orthorhombic Cr2F8LiNa (Immm, no. 71) (+0.8% (100) biaxial strain) was studied in revPBE, where its maximum spin magnetic moment on a single atom equals 2.771 μB.
trigonal Al2Cu (P-3m1, no. 164) was studied in PET-MAD-S 1.6 (machine-learned potential), where its lowest zone-centre optic mode frequency (negative when imaginary) equals 157.2 cm⁻¹.
tetragonal O6SnSr2Zr (P4/mcc, no. 124) was studied in DFT (r2SCAN), where its energy difference ΔE with respect to the I4/m ordered configuration equals 7.436 meV/atom.
trigonal Al4S3Se (P3m1, no. 156) (lattice fixed to that of Ga4SeS3) was studied in PBE+D3(BJ), where its direction-averaged hole mass m_h (harmonic mean) equals 0.512 m0.
hexagonal MoSTe (P63mc, no. 186) was studied in PBE+D3(BJ), where its G_VRH equals 45.14 GPa, its Young's modulus (Voigt–Reuss–Hill average) equals 107.9 GPa, its elastic tensor component C11 equals 180.6 GPa, its elastic tensor component C12 equals 38.97 GPa and its elastic tensor component C13 equals 15.52 GPa.
Within DFT (PBEsol), orthorhombic Ag2O3Si (Cmcm, no. 63) is found to have a cell volume per atom of 14.2 Å³ per atom. In the lab, Ag2O3Si (P212121) shows a volume of 13.35 Å³/atom (diffraction).
Ta (Im-3m) was studied in DFT (PBEsol), where its incompressibility equals 208 GPa. In the lab, it shows a bulk modulus of 193 GPa.
Within DFT (PBE), hexagonal BiIn2 (P63/mmc, no. 194) (remark: doubtful) is found to have a density of states within about 0.2 eV of the Fermi energy of 0.393 states/eV per atom.
Pt4GeSi3 (Pm) (-0.5% biaxial strain in the (010) plane) was studied in DFT (PBEsol), where its density of states within about 0.2 eV of the Fermi energy equals 0.229 states/eV per atom, its E(ε) − E(0) equals 0.533 meV/atom and its mean in-plane stress σ_∥ (positive = tensile) equals -1.038 GPa.
monoclinic La2O6SnSr (P21/c, no. 14) (P = 3 GPa) was studied in DFT (PBEsol), where its cell volume per atom equals 15.0 Å³ per atom.
tetragonal Al2GaN4Sc (P4/mmm, no. 123) was studied in DFT (r2SCAN), where its lowest zone-centre optic mode frequency (negative when imaginary) equals 147.7 cm⁻¹.
rhombohedral Mo4TaTiW2 (R-3m, no. 166) was studied in SevenNet-0 (machine-learned potential), where its G_VRH equals 46.90 GPa, its Young's modulus (Voigt–Reuss–Hill average) equals 132.4 GPa, its elastic tensor component C11 equals 307.4 GPa, its elastic tensor component C12 equals 216.8 GPa, its elastic tensor component C13 equals 216.2 GPa and its elastic tensor component C33 equals 322.2 GPa.